Cd₅S₄Se in #8 / AM05 / electron effective mass m* 0.11 m_e
CdHgSTe in #160 / PBEsol+D3 (remark: doubtful) / second-order elastic constant C11 82.28 GPa / second-order elastic constant C12 55.45 GPa / second-order elastic constant C13 48.44 GPa / second-order elastic constant C33 95.20 GPa / second-order elastic constant C44 -0.43 GPa
o-hafnium dioxide in #29, shear strain of +1.5% between the [100] and [010] directions / PBEsol / electron effective mass m* 1.84 m_e
Cs₂VF₆ in #63 / r²SCAN / maximum spin magnetic moment on a single atom 0.960 Bohr magnetons
zincblende zinc(II) oxide / rigid-ion Morse (force field) / longitudinal sound velocity v_l (polycrystalline) 5.906 km/s / transverse wave speed c_T in a polycrystalline solid 2.560 km/s / θ_D from elastic constants 379.7 K [experimental value: ZnO (P63mc): longitudinal speed of sound 6.33 km/s, transverse speed of sound 2.73 km/s (303 K), Debye temperature 416 K]
rock-salt SnS in Fm-3m / PET-MAD-S 1.6 (machine-learned potential) / E − E(Cmcm) 58.57 meV atom⁻¹
In₃AlP₄ in #38, under uniaxial strain of -1% in the [010] direction / HSE06@PBE / calculated bandgap 1.68 eV [experimental value: In3AlP4 (alloy, P63mc): band gap 2.05 eV (nanostructure, 300 K, cathodoluminescence)]
SrMn₃Ir₄O₁₂ in #204 / PBE+U / atomic volume 11.3 Å3/atom
Si₅CGe₄ in #44, +1% isotropic strain within the (001) plane / r2SCAN+rVV10 / atomic volume 18.8 Å3/atom
Cd₄SeTe₃ in #8, -2.4% isotropic strain within the (100) plane / Stillinger-Weber (force field) / ΔE vs. the undeformed cell 10.57 meV atom⁻¹ / mean in-plane stress σ_∥ (positive = tensile) -2.225 GPa
Mn₂CoWO₆ in #146 / PBE+U / maximum spin magnetic moment on a single atom 4.600 Bohr magnetons
BiScSTe₂, isolated sheet, isotropic in-plane strain of +1% / MACE-MPA-0 (machine-learned potential) / ΔE vs. the undeformed cell 1.336 meV atom⁻¹ / average in-plane stress σ_2D (+ tensile, − compressive) 0.709 N/m
TaH2 in Fm-3m / LDA / lowest q = 0 optical phonon frequency ν_opt (minus sign if imaginary) 1142 cm-1
Sr₃CoV₂O₉ in #164 / r²SCAN / net spin moment 0.20 Bohr magnetons per atom
Ni₂V₃SbO₈ in #5 / PBE+U / formation energy per atom -1.89 eV per atom
Sr₂ZrTiO₆ in #127 / MACE-MPA-0 (machine-learned potential) / atomic volume 13.3 Å3/atom
Zn₂SSe in #156 / SevenNet-0 (machine-learned potential) / atomic volume 21.9 Å3/atom
SnSi₄C₅ in #160 / PW91 (remark: doubtful: it includes the strain energy of another functional's geometry) / formation energy per atom 0.08 eV per atom
CsRbI2 in P-3m1 / PBEsol / bulk modulus B 10 GPa
InCu₃O₂ in #51 / MACE-MPA-0 (machine-learned potential) / formation energy per atom -0.49 eV per atom
L11 NiCu in R-3m / PBE / average electron speed at the Fermi level 3.582 10⁵ m/s / maximum spin magnetic moment on a single atom 0.178 Bohr magnetons
NaLiTaNbO6 in R3, +2.4% biaxial strain in the (0001) plane / PBE / ΔE vs. the undeformed cell 7.316 meV atom⁻¹ / mean in-plane stress σ_∥ (positive = tensile) 4.276 GPa
ZrSeS in #156, keeping the SnSeS lattice / r²SCAN / electron effective mass m* 0.67 m_e
NaGaSeTe, sheet / r²SCAN / density of states within about 0.2 eV of the Fermi energy 1.038 states/eV per atom